crystal  symmetry  case  theory  remark  result  experiment
orthorhombic Yb3Ag2HgGe3  Amm2, no. 38  -  HSE12s  -  calculated band gap 0.0 eV  -
triclinic Ag2SnSiTe4  P1, no. 1  -  DFT-r2SCAN  doubtful: it includes the strain energy of another functional's geometry  formation energy 0.0 eV per atom  -
tetragonal FePt3  I4/mmm, no. 139  -1.5% biaxial strain in the (001) plane  EAM (force field)  -  volume 14 Å³ per atom  unstrained FePt3 (Pm-3m): volume = 14.42 Å³/atom (diffraction)
Tl2Te5  C2/m  -  DFT-PBEsol  -  volume 33 Å³ per atom  -
monoclinic FrNa2LiCu2P2  C2/m, no. 12  at 2 GPa  DFT-HSE06  -  calculated smallest direct gap 1.115 eV; median energy of the optical transitions 3.915 eV  -
La2GaTe  R-3m  -  DFT-r2SCAN  -  elastic Debye temperature 199.7 K  -
trigonal CdNi2Br6  P-31m, no. 162  -  r²SCAN+rVV10  -  volume 25 Å³ per atom  -
tetragonal CdCrSi4O10  P4/ncc, no. 130  -  HISS  -  lowest optical phonon at the zone centre (negative if imaginary) 45.22 cm⁻¹  -
monoclinic Tl2PbBr4  C2/m, no. 12  -  DFT-PBEsol  -  hole mass (harmonic mean over directions) 0.387 m_e  -
triclinic C18H15BrF3NO  P1, no. 1  -  HSE06+D3(BJ)  -  mean electron effective mass 1.93 electron masses  -
monoclinic MgCuInTe3  Cm, no. 8  -  DFT-r2SCAN  -  elastic Debye temperature 197.3 K  -
tetragonal IrPdNi4Ge4Si2  I4mm, no. 107  +2.4% biaxial strain in the (100) plane, other dimensions held  DFT-PBEsol  -  density of states within about 0.4 eV of the Fermi level 0.504 states/eV per atom; energy relative to the unstrained cell 17.36 meV/atom; mean in-plane stress, positive in tension 7.927 GPa  -
tetragonal RbLiCoSe2  I-4m2, no. 119  -  DFT (LDA)  not the ground state  net magnetic moment 0.5 μB per atom  -
orthorhombic BaLaNaS3  Cmcm, no. 63  -  DFT-r2SCAN  -  density 3.991 g/cm³; mean distance to the nearest neighbour 2.755 Å; lattice constant a 4.373 Å; lattice constant b 13.89 Å; lattice constant c 10.84 Å; mean distance from the Na site to its 4 nearest neighbours 2.609 Å  -
cubic CrMn2Pt  Fm-3m, no. 225  -  DFT-HSE06  doubtful: it includes the strain energy of another functional's geometry  formation energy -0.2 eV per atom  -
trigonal Mg3Hg2Zn3S8  P3m1, no. 156  -  PET-OMat-S (machine-learned potential)  without LO-TO splitting  highest zone-center phonon frequency 369 cm⁻¹  -
Cu2GeSe3  Cc  +1.2% shear strain between [100] and [010]  PET-OMat-S (machine-learned potential)  -  energy relative to the unstrained cell 0.275 meV/atom; shear stress 0.332 GPa  -
trigonal TaW2CN2  P3m1, no. 156  -  DFT (LDA)  doubtful: it includes the strain energy of another functional's geometry  formation energy -0.9 eV per atom  -
trigonal AcMnTeO6  P-31m, no. 162  -  BEEF-vdW  not the ground state  calculated band gap 0.0 eV  -
monoclinic PS3F  Pc, no. 7  +3.6% biaxial strain in the (100) plane, other dimensions held  HSE06+D3  -  calculated smallest direct gap 3.512 eV; hole mass (harmonic mean over directions) 1.498 m_e  -
trigonal PbHgSeTe  P3m1, no. 156  -  DFT-r2SCAN  -  density 6.857 g/cm³; mean distance to the nearest neighbour 2.841 Å; lattice constant a 4.415 Å; lattice constant c 8.811 Å; mean distance from the Hg site to its 4 nearest neighbours 2.745 Å  -
Ta2NbReSe8  Pmm2  -  rev-vdW-DF2  -  density of states within about 0.4 eV of the Fermi level 0.417 states/eV per atom  -
FePdSb  P4/nmm  -  HSE12s  -  calculated band gap 0.0 eV  -
trigonal NbCr3Al2C2  P3m1, no. 156  -  DFT-HSE06  -  volume 12 Å³ per atom  -
rhombohedral K5H4Cl  R-3m, no. 166  -  WC  doubtful  mean electron effective mass 0.64 electron masses  -
WSSe  P-6m2  +0.5% biaxial strain in the (0001) plane  DFT-HSE06  -  calculated band gap 1.0 eV  WSSe (P3m1): optical gap = 1.9 eV (film, 1 layer, 0 K, photoluminescence)
tetragonal In3Sb2As  I4/mmm, no. 139  +1.6% uniaxial strain along [110]  MS-PBEl  -  density of states within about 0.2 eV of the Fermi level 0.568 states/eV per atom  -
trigonal Zr4S5Se2Te  P3m1, no. 156  at 2 GPa  rev-vdW-DF2  doubtful: the average over energy may be far from the value at the Fermi level itself, and can even change the other way  density of states within about 0.4 eV of the Fermi level 0.474 states/eV per atom  -
tetragonal Mg2Cd3Se5  I-4m2, no. 119  -  DFT-HSE06  -  calculated smallest direct gap 2.203 eV; shear modulus (Hill average) 16.81 GPa; Young's modulus (Hill average) 45.32 GPa; elastic constant C11 77.57 GPa; elastic constant C12 29.17 GPa; elastic constant C13 42.97 GPa  -
monoclinic lanthanum disilicate  C2/m, no. 12  -  DD-r²SCANH  -  calculated smallest direct gap 7.766 eV  -
monoclinic Ba3Al2In4  C2/m, no. 12  at 3 GPa  DFT-PBEsol  -  volume 29 Å³ per atom  -
tetragonal Fe5CoPd2Ni2  P4/mmm, no. 123  +1% biaxial strain in the (001) plane  PET-OMat-S (machine-learned potential)  -  energy relative to the unstrained cell 0.983 meV/atom; mean in-plane stress, positive in tension 1.320 GPa  -